Calculated properties

HSE gives Th2NAsO (P3m1) a calculated smallest valence-to-conduction band gap at the same k-point of 1.711 eV.
DSH gives Ba3Ga2O6 (I4/mmm) a calculated smallest valence-to-conduction band gap at the same k-point of 4.373 eV.
HSE gives Mg4HgSe2Te3 (Imm2) (on the lattice of Mg4MnSe2Te3) a calculated smallest valence-to-conduction band gap at the same k-point of 1.995 eV.
PBEsol+SOC predicts that zinc-blende Si0.5Ge0.5 (F-43m) (+0.5% strain applied along the [110] axis) has a calculated smallest valence-to-conduction band gap at the same k-point of 1.541 eV.
DD-RSH-CAM predicts that rock-salt potassium fluoride (biaxially strained by -1.6% in the (111) plane) has a calculated smallest valence-to-conduction band gap at the same k-point of 12.55 eV. When unstrained KF (Fm-3m) is measured, the band gap is 10.9 eV.
HSE gives ordered TlAlSe0.5Te1.5 (P3m1) a calculated smallest valence-to-conduction band gap at the same k-point of 0.212 eV.
DD-r2SCANH predicts that Ga3BP4 (R3m) (-1% strain applied along the [0001] axis) has a calculated smallest valence-to-conduction band gap at the same k-point of 1.544 eV.
HISS predicts that ordered Sn0.75Ge0.25O2 (Immm) has a calculated smallest valence-to-conduction band gap at the same k-point of 4.053 eV.
r2SCAN+rVV10+SOC gives Sn3Se4TeS (Cm) a calculated smallest valence-to-conduction band gap at the same k-point of 0.925 eV.
TASK gives YSc2InN4 (I4/mmm) (+2% uniaxial strain along [110]) a calculated smallest valence-to-conduction band gap at the same k-point of 1.496 eV.
HISS gives ordered CdS0.25Se0.75 (R3m) a calculated smallest valence-to-conduction band gap at the same k-point of 1.955 eV.
evGW@r2SCAN gives CdAlAsSe (R3m) (same cell size and shape as ZnAlAsSe) a calculated smallest valence-to-conduction band gap at the same k-point of 3.072 eV.
HSE predicts that HfO2 (Pmn21) has a calculated smallest valence-to-conduction band gap at the same k-point of 5.807 eV. Experimentally, HfO2 (phase not stated) has a smallest direct gap of 5.9 eV.
HISS gives Ba2AgAuSb2 (Pc) (+1% [100] uniaxial strain, lateral dimensions fixed) a calculated smallest valence-to-conduction band gap at the same k-point of 0.617 eV, an E_strain of 0.719 meV per atom and an axial stress under uniaxial loading (tensile positive) of 0.721 GPa.
HSE predicts that Cd7S2Se3Te2 (R3m) has a calculated smallest valence-to-conduction band gap at the same k-point of 0.786 eV.
r²SCAN gives Ga5P2Sb3 (I-4m2) a calculated smallest valence-to-conduction band gap at the same k-point of 0.443 eV. When GaP0.40Sb0.60 (alloy, zinc blende, F-43m) is measured, the band gap is 1.04 eV (film, 300 K, spectroscopic ellipsometry).
MS1 predicts that MgBi4O8 (P-1) (-1% biaxial strain in the (001) plane) has a calculated smallest valence-to-conduction band gap at the same k-point of 1.354 eV.
GGA-PBEsol gives SnS2 (P21) a calculated smallest valence-to-conduction band gap at the same k-point of 1.446 eV. In the lab, SnS2 (P-3m1) shows a smallest direct gap of 2.88 eV (optical measurement).
HSE06+D3 predicts that YClBr2 (C2/m) has a calculated smallest valence-to-conduction band gap at the same k-point of 5.311 eV.
ωB97X predicts that alpha-tin(II) sulfide (biaxially strained by +2.4% in the (010) plane) has a calculated smallest valence-to-conduction band gap at the same k-point of 6.095 eV. Experimentally, unstrained SnS (orthorhombic, Pnma) has a smallest direct gap of 1.3 eV (approximate).
HSE predicts that ScAgSe2 (P-421m) has a calculated smallest valence-to-conduction band gap at the same k-point of 1.429 eV.
GW (G0W0@PBE) predicts that AlAs (aluminum arsenide) (pressure: 3 GPa) has a calculated smallest valence-to-conduction band gap at the same k-point of 3.292 eV. In the lab, AlAs (F-43m) at ambient pressure shows a smallest direct gap of 3.13 eV (Gamma-Gamma).
r2SCANh predicts that ε-indium monoselenide (ε_biax = +2.4% in the (0001) plane, all other strains zero) has a calculated smallest valence-to-conduction band gap at the same k-point of 0.915 eV. Measurements on unstrained InSe (P-6m2) find a band gap of 1.31 eV (4 K, near-band-edge photoluminescence peak).
HISS gives ordered In0.8Ga0.2As0.4P0.6 (R3m) a calculated smallest valence-to-conduction band gap at the same k-point of 1.097 eV and a harmonic mean of the directional hole effective masses of 0.195 mₑ.
HSE predicts that RbBeCl3 (Cmc21) (+2.4% uniaxial strain along [001]) has a calculated smallest valence-to-conduction band gap at the same k-point of 6.773 eV.
r2SCAN+D4 gives C2BiO3 (C2/m) a calculated smallest valence-to-conduction band gap at the same k-point of 2.782 eV.
DSH predicts that AlNbO4 (aluminium niobate) (F-43m) has a calculated smallest valence-to-conduction band gap at the same k-point of 9.409 eV.
evGW@r2SCAN gives K2Sn2TeSe5 (P1) a calculated smallest valence-to-conduction band gap at the same k-point of 2.803 eV.
DD-r2SCANH predicts that ZrSSe (P21/m) (biaxially strained by +0.75% in the (100) plane) has a calculated smallest valence-to-conduction band gap at the same k-point of 1.808 eV.
rVV10 gives Bi3SbS4Br4 (P1) (-1.2% biaxial strain in the (100) plane) a calculated smallest valence-to-conduction band gap at the same k-point of 1.530 eV.
EV93 predicts that BaSrHfS4 (P21/m) has a calculated smallest valence-to-conduction band gap at the same k-point of 2.965 eV.
HISS predicts that CsMgSbBr6 (P312) (at 1.5 GPa) has a calculated smallest valence-to-conduction band gap at the same k-point of 3.996 eV.